Computed values

Task: estimate the PET-OMAD-S+D3(BJ) (machine-learned potential) result for LiCuAl2Se2S2 [No. 5].
Answer: atomic volume 19.5 Å^3/atom

Task: estimate the vdW-DF2 result for ZrNi2In5 [No. 139] ((001) biaxial strain, ε = +0.5%).
Answer: atomic volume 21.4 Å^3/atom

Task: estimate the PBEsol result for CsGaTe2 [Ama2].
Answer: atomic volume 44.6 Å^3/atom
In experiments on CsGaTe2 (C2/c), the volume is 38.40 Å³/atom (diffraction).

Task: estimate the r2SCAN result for MgHgZnTe3 [Imm2].
Answer: atomic volume 32.5 Å^3/atom

Task: estimate the PBEsol result for ZrTi7Au2Ag2 [I4mm] (+0.75% biaxial strain in the (001) plane).
Answer: atomic volume 17.1 Å^3/atom

Q: What does HSE06 give for Nb3Mn8Zn [P3m1]?
A: The atomic volume is 12.4 Å^3/atom.

Task: estimate the SevenNet-l3i5 (machine-learned potential) result for IrCu6 [No. 166].
Answer: atomic volume 12.4 Å^3/atom

Task: estimate the r2SCAN result for Mn2Fe3Co2 [No. 8] (remark: doubtful).
Answer: atomic volume 12.2 Å^3/atom

Task: estimate the LDA result for CO2 [Pbcn].
Answer: atomic volume 12.5 Å^3/atom
As measured, CO2 (Pa-3) has a volume of 14.82 Å³/atom (150 K, diffraction).

Task: estimate the AM05 result for AlHf2NbO8 [I-4m2] (-1.6% biaxial strain in the (001) plane).
Answer: atomic volume 11.7 Å^3/atom

Q: What does HSE06 give for Mg4Zn4S7Se [No. 156]?
A: The atomic volume is 21.7 Å^3/atom.

Q: What does PBEsol give for Sn3Hg3S2Te4 [No. 6]?
A: The atomic volume is 27.2 Å^3/atom.